compound & space group & case & method & result & experiment \\
\hline
As₂BiCsZn₄ & #123 & uniaxial strain ∥ [001]: +2%, transverse dimensions constant & PBEsol+SOC & DOS near E_F (about ±0.2 eV) 0.127 states/eV per atom & - \\
Nb₂Pt & #140 & - & AM05 & DOS near E_F (about ±0.2 eV) 0.947 states/eV per atom & - \\
AgPt & #129 & - & r2SCAN & DOS near E_F (about ±0.2 eV) 0.773 states/eV per atom; mean magnitude of the group velocity on the Fermi surface 4.503 10⁵ m/s; direction-averaged Drude plasma frequency 6.137 eV; Drude ħω_p (ab-plane component) 6.829 eV; Drude plasma energy ħω_p along the c axis 4.440 eV; mean ρ_0 × λ over crystal directions 8.976 10⁻¹⁶ Ω m² & - \\
InNiPdSn₂ & #156 & - & r2SCAN & DOS near E_F (about ±0.2 eV) 0.460 states/eV per atom & - \\
In₃Mg & #139 & constrained to the TiIn₃ lattice & PBEsol & DOS near E_F (about ±0.2 eV) 0.370 states/eV per atom; mean magnitude of the group velocity on the Fermi surface 13.55 10⁵ m/s & - \\
BiPSc₂ & #194 & at p = 1.5 GPa & LAK & DOS near E_F (about ±0.2 eV) 0.450 states/eV per atom & - \\
L1₁-ordered CuPt & - & (11-20)-plane biaxial strain: +3% & HSE06 & DOS near E_F (about ±0.2 eV) 0.315 states/eV per atom; mean magnitude of the group velocity on the Fermi surface 10.44 10⁵ m/s; E_strain 27.68 meV per atom; half-trace of the in-plane stress tensor (compression negative) 10.28 GPa & - \\
L12 Fe₃Ga & - & - & r²SCAN+SOC & DOS near E_F (about ±0.2 eV) 0.403 states/eV per atom; largest on-site spin moment 2.555 Bohr magnetons; maximum absolute m_orb over all atomic sites 0.048 Bohr magnetons & Fe3Ga (Fm-3m): ordered moment = 1.7 μB (for Fe) \\
AuZr & #123 & constrained to the TiAu lattice & HSE06 & DOS near E_F (about ±0.2 eV) 0.659 states/eV per atom; mean magnitude of the group velocity on the Fermi surface 7.510 10⁵ m/s & - \\
AuIn₂Ti & #123 & - & vdW-DF-cx & DOS near E_F (about ±0.2 eV) 0.557 states/eV per atom; mean magnitude of the group velocity on the Fermi surface 4.258 10⁵ m/s & - \\
Mo₃W₂ & #166 & - & LDA (VWN) & DOS near E_F (about ±0.2 eV) 0.546 states/eV per atom & - \\
CuAu2Zn3 & P4/mmm & - & WC & DOS near E_F (about ±0.2 eV) 0.241 states/eV per atom & - \\
La₂NiZn & #160 & - & r²SCAN+SOC & DOS near E_F (about ±0.2 eV) 1.091 states/eV per atom; mean magnitude of the group velocity on the Fermi surface 2.307 10⁵ m/s & - \\
BaCaAg2Sn2 & Imm2 & - & r2SCAN & DOS near E_F (about ±0.2 eV) 0.270 states/eV per atom & - \\
Ge₂Sn & #164 & - & HSE06 & DOS near E_F (about ±0.2 eV) 0.026 states/eV per atom & - \\
GaHf₂Sb₃ & #115 & at p = 3 GPa & LDA & DOS near E_F (about ±0.2 eV) 0.374 states/eV per atom & - \\
Pt₅Rh & #65 & (010) plane strained biaxially by +3%, remaining dimensions unchanged & HSE06 & DOS near E_F (about ±0.2 eV) 1.415 states/eV per atom; E_strain 45.07 meV per atom; half-trace of the in-plane stress tensor (compression negative) 14.70 GPa & - \\
CInTiW & #186 & - & r2SCAN & DOS near E_F (about ±0.2 eV) 0.389 states/eV per atom & - \\
Ge₂Ni₆Si & #189 & - & PBEsol & DOS near E_F (about ±0.2 eV) 0.320 states/eV per atom & - \\
AuBa₂Cu & #160 & constrained to the Ba₂CuZn lattice & rev-vdW-DF2 & DOS near E_F (about ±0.2 eV) 0.620 states/eV per atom; mean magnitude of the group velocity on the Fermi surface 3.726 10⁵ m/s & - \\
TaRhCo & P63/mmc & - & WC & DOS near E_F (about ±0.2 eV) 0.927 states/eV per atom & - \\
Ag₂YZn₂ & #139 & (110)-plane biaxial strain: +2.4% & r²SCAN+D3(BJ)-ATM+SOC & DOS near E_F (about ±0.2 eV) 0.502 states/eV per atom & - \\
SiZn₃ & #65 & constrained to the Cu₃Si lattice & r2SCAN & DOS near E_F (about ±0.2 eV) 0.246 states/eV per atom; direction-averaged Drude plasma frequency 11.82 eV; mean ρ_0 × λ over crystal directions 5.680 10⁻¹⁶ Ω m² & - \\
NbPtS₃Se & #156 & - & LDA (VWN) & DOS near E_F (about ±0.2 eV) 0.729 states/eV per atom & - \\